First-principles data

r2SCAN gives CaF2-type CoSi2 (under biaxial strain of +1.6% in the (110) plane) a cell volume per atom of 12.7 A^3/atom. When unstrained CoSi2 (Fm-3m) is measured, the volume is 12.87 Å³/atom (diffraction). PBEsol predicts that Ba1 Pd5 (#191) (lattice parameters set to CaPd5 values) has an average nearest-neighbor distance of 2.709 Å and a mean distance between the barium site and the 18 closest atoms of 3.294 Å. LDA predicts that Ga1 N3 Sc1 Y1 (#44) (at 10 gigapascals) has a hole effective mass (harmonic mean over directions) of 0.458 m₀. HSE06 predicts that Pb2TiRuO6 (I4/m) (+1.6% uniaxial strain along [001], other dimensions held) has a computed energy gap of 0.00 eV.